[EAM (force field)] AgAl (space group R-3m), (10-10) surface, 5.9 Å film: E_surf = 1.11 J m-2
[PBE+D3(BJ)] SnSTe (space group Pm, no. 6), ultrathin sheet, 2 layers: mean distance to the closest neighbouring atom = 2.724 Å, z_max − z_min of the atomic positions = 22.04 Å, mean layer spacing = 12.33 Å
[DFT (PBEsol)] Bi4Sb2Te9, neutral Bi_Sb defect in a sheet, 30-atom cell: theoretical widest DOS gap near the Fermi level E_F = 0.805 eV, theoretical HOMO-LUMO gap = 0.805 eV
[PBE+D3(BJ)] NbSeTe (space group P-3m1, no. 164): unit-cell parameter a = 3.531 Å, c = 12.99 Å
[r2SCAN0] BeCdSeTe (space group P3m1, no. 156): theoretical widest DOS gap near the Fermi level E_F = 3.213 eV, theoretical HOMO-LUMO gap = 3.213 eV
[DFT (LDA)] Sb2Te3 (antimony telluride) (space group R-3m, no. 166), ultrathin sheet, 2 layers: ionization potential = 4.94 eV
[DFT (PBEsol)] AlGaO3 (space group Cc, no. 9), (010) surface plane, 8.4 Å film: CBM depth below vacuum = 4.09 eV
[DFT (r2SCAN)] Ga2InAlSb3As (space group Pm, no. 6): mean atomic volume = 28.9 Å^3/atom
[DFT (PBE)] LiAlO2 (space group P41212), (001) surface, 9.4 Å film: ionization potential = 6.29 eV
[PBE0@PBE] beta-germanium nitride (space group P63/m, no. 176), (0001) surface plane, 7.7 Å film: theoretical lowest direct bandgap = 2.869 eV
[r2SCAN+rVV10] B20 NiSi (space group P213), (001) surface, 8.9 Å film: N(E) within ~0.2 eV of E_F = 0.278 states/eV per atom
[hybrid DFT (HSE06)] BiSbTe3, ultrathin sheet: CBM depth below vacuum = 4.37 eV
[PBE+D3(BJ)] CdHgZnS3 (space group P3m1), Sb substituting for S (next to 1 Cd and 3 Zn), 16.7% Sb: theoretical HOMO-LUMO gap = 0.000 eV
[DFT (r2SCAN)] AlMo2WN4 (space group Cm, no. 8), (010) surface plane, 4.6 Å film: N(E) within ~0.2 eV of E_F = 0.231 states/eV per atom
[r2SCAN+rVV10] PdPtTe4 (space group P21/c, no. 14), neutral Va_Pt defect, 24-atom cell, from the pure elements (remark: doubtful): E_form = 0.89 eV
[hybrid DFT (HSE06)] YbNaS2 (space group R-3m, no. 166) (remark: 4f levels left out): theoretical E_gap = 3.29 eV; vs experiment: band gap 2.7 eV (optical absorption)
[DFT (LDA)] Co2B (space group I4/mcm), (101) surface, 4.8 Å film: total magnetic moment per atom = 0.66 μB/atom
[DFT (r2SCAN)] In3AgAu7Ni5 (space group Amm2, no. 38): N(E) within ~0.4 eV of E_F = 0.572 states/eV per atom
[DFT (r2SCAN)] NbCrN (space group P4/nmm), Mn substituting for Cr, 1 in 8 (remark: doubtful): N(E) within ~0.4 eV of E_F = 0.397 states/eV per atom
[MS2] Pb4Au (space group Ccce, no. 68): N(E) within ~0.4 eV of E_F = 0.466 states/eV per atom
[DFT (LDA)] Sn2NiAg5 (space group Pmm2, no. 25): N(E) within ~0.4 eV of E_F = 0.352 states/eV per atom
[r2SCAN+SOC] CuMg6Sb (space group Amm2, no. 38), neutral Cu_Sb defect, 32-atom cell: N(E) within ~0.4 eV of E_F = 0.340 states/eV per atom
[r2SCAN+D3(BJ)] ordered Sb2S1.5Te1.5 (space group P1, no. 1) (remark: doubtful: the k-points may have missed a band edge, or a crossing of bands): theoretical widest DOS gap near the Fermi level E_F = 0.217 eV, theoretical HOMO-LUMO gap = 0.217 eV
[DFT (PBE)] ordered W0.5Mo0.5Si2, (100)-cut slab, about 8 Å thick ({001} on the underlying tetragonal axes), with Ge for the outermost Si: N(E) within ~0.2 eV of E_F = 0.590 states/eV per atom
[DFT (LDA)] LaYO3 (space group C2/m), (001) surface, 5.7 Å film: theoretical E_gap = 3.33 eV
[DFT (PBEsol)] ordered NiSi0.5Ge0.5 (space group Pmc21, no. 26), (110) surface plane, 8.7 Å film: E_surf = 1.62 J m-2
[SevenNet-0 (machine-learned potential)] ordered Ta0.5Nb0.5 (space group Cmme, no. 67): min. optical phonon freq. at Γ (imag. as negative) = 44.86 cm^-1
[DFT (r2SCAN)] WTaTi (space group Imma, no. 74), neutral Va_Ti defect, 36-atom cell: N(E) within ~0.4 eV of E_F = 0.755 states/eV per atom
[DFT (PBE)] wurtzite zinc telluride (space group P63mc, no. 186), neutral Zn_i defect, 36-atom cell: largest displacement of a host atom = 0.070 Å
[DFT (PBE)] spinel In5AgS8, Zn_In defect (6-fold site), 20% Zn: N(E) within ~0.4 eV of E_F = 0.323 states/eV per atom
[DFT (PBEsol)] LuFeGaO4 (space group R3m), neutral H interstitial, 28-atom cell, from the pure elements (remark: doubtful: it includes the strain energy of another functional's geometry): E_form = 0.08 eV
[DFT (PBEsol)] wurtzite cadmium selenide (space group P63mc, no. 186): mean atomic volume = 28.3 Å^3/atom; vs experiment: volume 28.05 Å³/atom (diffraction)